Simulation summary

LaPt4Zn (space group F-43m)
functional: r2SCAN+D3(BJ)
volume: 18.1 Å³ per atom

LaBiFe2O6 (space group R32)
functional: HSE06
volume: 12.1 Å³ per atom

W3Li2 (space group I4/mmm)
functional: PBEsol
volume: 15.5 Å³ per atom

MoP (space group I41md)
functional: PET-OMat-S (machine-learned potential)
volume: 14.5 Å³ per atom
experiment: MoP (P-6m2): volume 14.35 Å³/atom (diffraction)